Simulation summary

DFT-r2SCAN run on tetragonal CuIr5 in P4/mmm finished: bulk modulus B = 319 GPa
DFT-r2SCAN run on tetragonal InNi2U2 in P4/mbm finished: N(E) within ~0.2 eV of EF = 1.210 states/eV per atom, spin polarisation near the Fermi level = 43.63 %, largest on-site spin moment = 1.956 Bohr magnetons
r²SCAN+SOC run on monoclinic Cu3TlSe2 in C2/m, (001)-plane biaxial strain: +3% finished: computed E_gap = 0.31 eV
HSE06+D3(BJ) run on rhombohedral TaZrHfSe6 in R3 (remark: doubtful: it includes the strain energy of another functional's geometry) finished: heat of formation = -1.28 eV/atom
DFT-HSE06 run on orthorhombic ZnCd3O4 in Cmmm finished: computed E_gap = 0.88 eV [measured: ZnCd3O4 (alloy, Fm-3m): optical gap = 2.8 eV]
Stillinger-Weber (force field) run on monoclinic HgCd5S3TeSe2 in Cm, (001)-plane biaxial strain: -2.4% finished: atomic volume = 26.4 Å³/atom
BEEF-vdW run on trigonal PtTiS4 in P-3m1 (remark: doubtful: it includes the strain energy of another functional's geometry) finished: heat of formation = -0.84 eV/atom
HSE12s run on monoclinic Pb3Ru7 in C2/m finished: atomic volume = 15.9 Å³/atom
DFT-PBEsol run on trigonal CdBe4Te5 in P3m1 finished: atomic volume = 24.3 Å³/atom
DFT-r2SCAN run on orthorhombic Rh5Cr in Cmmm finished: magnetization M = 0.13 μB/atom
DFT-r2SCAN run on tetragonal Pd3MnTi4 in P4/mmm finished: density = 7.910 g cm⁻³, mean NN distance = 2.668 angstrom, lattice parameter a = 2.915 angstrom, c-axis lattice parameter = 13.97 angstrom, ⟨d⟩ from the Pd site to its 14 NNs = 2.925 angstrom
DFT-r2SCAN run on In7Pb5 in Pmm2, +0.75% biaxial strain in the (001) plane finished: atomic volume = 28.8 Å³/atom
AM05 run on monoclinic ZnN6 in C2, -3% equibiaxial strain in (001), other strain components zero (remark: doubtful) finished: electron band mass = 1.47 m₀
DFT-r2SCAN run on cubic RhCoFe4 in F-43m finished: atomic volume = 12.5 Å³/atom
MS0 run on tetragonal Co4Ni in I4/mmm (remark: doubtful: it includes the strain energy of another functional's geometry) finished: heat of formation = -0.18 eV/atom
DFT-HSE06 run on tetragonal PtFeHf2Sb2 in I-42d, (001)-plane biaxial strain: +2.4% (remark: doubtful: two programs disagree under PBEsol) finished: electron band mass = 0.82 m₀
DFT (LDA) run on Ga2NSb in P3m1 finished: atomic volume = 18.5 Å³/atom
revTPSS run on tetragonal SnMg2Te4 in I-42m finished: atomic volume = 36.2 Å³/atom
DFT-r2SCAN run on rhombohedral CuCo3TiTa in R3m, +0.8% uniaxial strain parallel to [0001] finished: average strain perpendicular to the loading direction = -0.217 %
DFT-PBEsol run on trigonal In6P4AsSb in P3m1, (0001)-plane biaxial strain: -3% finished: energy relative to the unstrained structure = 19.40 meV/atom, average in-plane stress (tensile positive) = -3.760 GPa
DFT-r2SCAN run on Hf2MnIr2NiAl2 in P-4m2 finished: lowest optical phonon frequency at Γ (imaginary shown as negative) = 98.05 cm^-1
TPSSh run on trigonal TlAg2LiSe2 in P-3m1 finished: atomic volume = 22.8 Å³/atom
DFT-PBEsol run on tetragonal Sn2Sc2Ba2O in I4/mmm (remark: doubtful) finished: real part of the complex refractive index at 589 nm = 2.768
MS-PBEl run on cubic RbTl2AsF6 in Fm-3m finished: electron band mass = 0.84 m₀